Computed values

WC predicts that Y₄AlSiNO₈ (#14) has a calculated largest eigenvalue gap in the neighborhood of the Fermi level of 3.761 eV and a calculated E_LUMO − E_HOMO of 3.761 eV. Measurements on Y4AlSiNO8 (P21/c) find a band gap of 4.56 eV (powder, 295 K, diffuse reflectance).
evGW@r2SCAN gives a neutral missing hydrogen atom (v_{H}) (site 1 of 2) in alpha-CaB₂H₈ (#70) (44-atom cell) (remark: doubtful) a calculated largest eigenvalue gap in the neighborhood of the Fermi level of 5.149 eV.
HISS predicts that a neutral I vacancy in Rb2MnI6 (Fm-3m) (36-atom cell) has a calculated largest eigenvalue gap in the neighborhood of the Fermi level of 2.791 eV, a net spin magnetisation per cell of 15 μ_B and a maximum spin magnetic moment on a single atom of 4.446 μ_B.
HISS gives Cs2PdH2 (Pnnm) a calculated largest eigenvalue gap in the neighborhood of the Fermi level of 2.723 eV and a calculated E_LUMO − E_HOMO of 2.723 eV.
DSH predicts that Ti substituting for Sc (site 1 of 3) in Sc2S3 (R-3) (1 in 12) has a calculated largest eigenvalue gap in the neighborhood of the Fermi level of 2.745 eV, a calculated E_LUMO − E_HOMO of 2.745 eV, a net spin magnetisation per cell of 1 μ_B and a maximum spin magnetic moment on a single atom of 0.843 μ_B. In experiments on Sc2S3 (Fddd), the optical gap is 2.53 eV (at an unstated temperature, by diffuse reflectance, on a powder).
HSE predicts that a substitutional tellurium impurity at the phosphorus site (Te_{P}) (next to 2 Al and 2 In) in In₅Al₃P₂As₆ (#8) (1 in 4) has a calculated largest eigenvalue gap in the neighborhood of the Fermi level of 0.995 eV and a calculated E_LUMO − E_HOMO of 0.000 eV.
DSH predicts that MgMnCr4Se8 (F-43m) has a calculated largest eigenvalue gap in the neighborhood of the Fermi level of 1.551 eV, a calculated E_LUMO − E_HOMO of 1.551 eV and a maximum spin magnetic moment on a single atom of 4.607 μ_B.
HSE gives a neutral O interstitial in Zn2CrAl3O8 (R-3m) (28-atom cell) a calculated largest eigenvalue gap in the neighborhood of the Fermi level of 4.963 eV, a calculated E_LUMO − E_HOMO of 4.963 eV, a net spin magnetisation per cell of 6 μ_B and a maximum spin magnetic moment on a single atom of 2.558 μ_B.